First-principles data

At the r²SCAN+SOC level, RuRhPtAl3 [Amm2] shows a computed bandgap of 0.0 eV.
At the r2SCAN meta-GGA level, Ba3Ag3AuIn2 [Cm, No. 8] shows a mean atomic volume of 30 Å³/atom.
At the WC level, O-site Cl (ClO) (site 3 of 6) in Ca7CuPt2O12 [C2, No. 5] (substituted fraction x = 1/24) shows a net spin magnetic moment per cell of 0.999 μB and a maximum spin magnetic moment on a single atom of 0.498 μB.
At the MACE-MPA-0 (machine-learned potential) level, the (10-10) surface of PbAl2ZrO6 [P-3m1] (6.0 Å film) shows a surface energy of 0.1 J m⁻².
At the r2SCAN meta-GGA level, As substituting for O (4-fold site) in MgCu2O3 [Pmmn] (1 in 24) shows a density of electronic states g(E) within roughly 0.4 eV on either side of the Fermi level of 0.350 states/eV per atom.
At the optPBE-vdW level, CsLaIn2Br6 [R3, No. 146] shows a computed maximum gap around the Fermi energy of 2.407 eV and a computed E_LUMO − E_HOMO of 2.407 eV.
According to DFT-LDA, the (001) surface of AuAl8 [I4/mmm, No. 139] (4.0 Å thin film) has a work function of 4.5 eV.
At the HSE06 hybrid DFT level, F substituting for S (next to 2 Hf and 1 Zr) in a sheet of HfZrS2Se2 (1 in 12) (remark: doubtful: the k-mesh, or the interpolation on it, may be too coarse) shows a computed maximum gap around the Fermi energy of 1.541 eV.
According to SOGGA11, TaNbCo2P2 [Pmn21, No. 31] has a computed bandgap of 0.0 eV.
At the r2SCAN meta-GGA level, a neutral vacant Te site (VTe) in Zr2SnSiTe2 [P-4m2, No. 115] (calculated in a cell of 24 atoms) shows a mean outward displacement of first-shell atoms from the defect site of -0.023 angstrom and a greatest distance moved by any host atom of 0.085 angstrom.
According to r²SCAN-L, a neutral In-on-Sn antisite in In9GaSn2 [P4/mmm] (24-atom cell) has a density of electronic states g(E) within roughly 0.4 eV on either side of the Fermi level of 0.492 states/eV per atom.
At the GGA-PBEsol level, KRhSe2 [R-3m] shows a bulk modulus K of 58 GPa.
At the DFT-LDA level, MgP2H10O10 [P-1, No. 2] shows a computed maximum gap around the Fermi energy of 5.363 eV and a computed E_LUMO − E_HOMO of 5.363 eV.
At the GGA-PBEsol level, V3Mo2Ru [P4/mmm, No. 123] (remark: without LO-TO splitting) shows a highest phonon wavenumber at q = 0 (without LO–TO splitting) of 312 cm^-1.
At the r2SCAN meta-GGA level, Fe2AgAl3 [P4/mmm, No. 123] shows a magnetization M of 0.2 μ_B/atom.
According to HSE06+D3(BJ), a two-dimensional crystal of ScIn2Se4 [R-3m, No. 166] (2-layer slab) has a computed bandgap of 0.0 eV.
According to r2SCAN meta-GGA, the (110) surface of CuAu5Sn4 [I4, No. 79] (11.8 Å thin film) has an avg. NN distance rNN of 2.701 angstrom, a film thickness (nucleus to nucleus) of 10.31 angstrom and a minimum nearest-neighbour distance of 2.584 angstrom.
According to HSE06 hybrid DFT, the (100) surface of BaAg2Ge2 [I4/mmm] (4.6 Å film) (remark: doubtful: it includes the strain energy of another functional's geometry) has a surface energy of 0.8 J m⁻².
At the GGA-PBEsol level, K-site Ba (BaK) in KNaTa2O6 [Fm-3m, No. 225] (substituted fraction x = 1/4) shows a computed maximum gap around the Fermi energy of 2.319 eV and a computed E_LUMO − E_HOMO of 0.000 eV.
According to GGA-PBEsol, the (010) surface of TaMn2Co3 [Cmmm] (6.2 Å film) has an avg. NN distance rNN of 2.424 angstrom, a film thickness (nucleus to nucleus) of 4.119 angstrom and a minimum nearest-neighbour distance of 2.334 angstrom.
According to MACE-MPA-0 (machine-learned potential), LaCoGe2Si [Fmm2] has a C44 of 61.46 GPa, a polycrystalline Poisson's ratio ν (Hill average) of 0.281, a polycrystalline longitudinal sound velocity of 5.188 km s⁻¹, a polycrystalline transverse sound velocity of 2.864 km s⁻¹ and a θD^el of 361.4 K.
According to r2SCAN meta-GGA, CoPt3Cu3Ni [C2, No. 5] has a density of electronic states g(E) within roughly 0.4 eV on either side of the Fermi level of 0.743 states/eV per atom, a degree of spin polarisation around EF of -49.08 % and a maximum spin magnetic moment on a single atom of 2.113 μB.
According to HSE06 hybrid DFT, NiIr2Si2 [C2/m, No. 12] has a density of electronic states g(E) within roughly 0.4 eV on either side of the Fermi level of 0.362 states/eV per atom.
According to HSE06 hybrid DFT, the (010) surface of La3Pd2Sn4 [C2/m] (7.0 Å film) has a computed bandgap of 0.0 eV.
At the GGA-PBEsol level, a (11-20) slab of Ca2N (thickness of about 7 Å, with substitution of the outermost Ca by Ba) shows a density of electronic states g(E) within roughly 0.2 eV on either side of the Fermi level of 0.448 states/eV per atom.
At the r2SCAN meta-GGA level, an Ag-for-Be substitution in B3 beryllium selenide (1/27 substitution) shows an a-axis lattice constant of 5.193 angstrom, a mean distance between the dopant and its 4 nearest neighbours of 2.502 angstrom and a change in cell volume per atom of 1.738 %.
According to HSE12s, a (10-10) slab of Sc3Ga (slab thickness of about 11 Å) has a computed bandgap of 0.0 eV.
At the DFT-LDA level, a two-dimensional crystal of SnCl2 [C2/m, No. 12] (2-layer slab) (remark: doubtful: the cells may differ in a second way, such as a distortion that only some of them made, so their differences needn't come from the stated change) shows an ionization potential of 6.3 eV. As measured, SnCl2 (Pnma) has an ionisation energy of 6.6 eV (film, UPS).
At the SOGGA level, AgMnBr3 [C2/m, No. 12] (remark: doubtful) shows an electron band mass of 1.66 mₑ.
According to HSE06 hybrid DFT, the (10-10) surface of TaCrN [P31m, No. 157] (8.7 Å thin film) has a computed bandgap of 0.0 eV.
At the r2SCAN meta-GGA level, CaNi3Si2 [P6/mmm, No. 191] shows an a-axis lattice constant of 5.173 angstrom and a unit cell dimension c of 3.572 angstrom.
According to GGA-PBEsol, the (100) surface of Ag4In5 [C2/m] (15.0 Å film) (remark: doubtful) has a density of electronic states g(E) within roughly 0.2 eV on either side of the Fermi level of 0.359 states/eV per atom.